We ran SevenNet-0 (machine-learned potential) on FeNi6Al (space group P4/mmm) and found that its elastic constant C44 is 88.72 GPa, its Poisson's ratio (Hill average) is 0.360, its longitudinal speed of sound in a polycrystal is 5.686 km/s, its transverse speed of sound in a polycrystal is 2.661 km/s and its elastic Debye temperature is 399.9 K.
We ran MACE-MPA-0 (machine-learned potential) on Fe8Co7Ni (space group P4/mmm) and found that its bulk modulus is 203 GPa.
We ran GW (G₀W₀@PBEsol) on Ga2AlN3 (space group P3m1) (P3m1 ordering, 17% unlike pairs) and found that its theoretical band gap is 3.69 eV. When Ga2AlN3 (alloy, P63mc) is measured, the band gap is 4.09 eV (film, photoluminescence peak).
We ran MACE-MPA-0 (machine-learned potential) on ordered Sc0.5Al0.5N (space group R-3m) and found that its volume is 10.0 Å³/atom.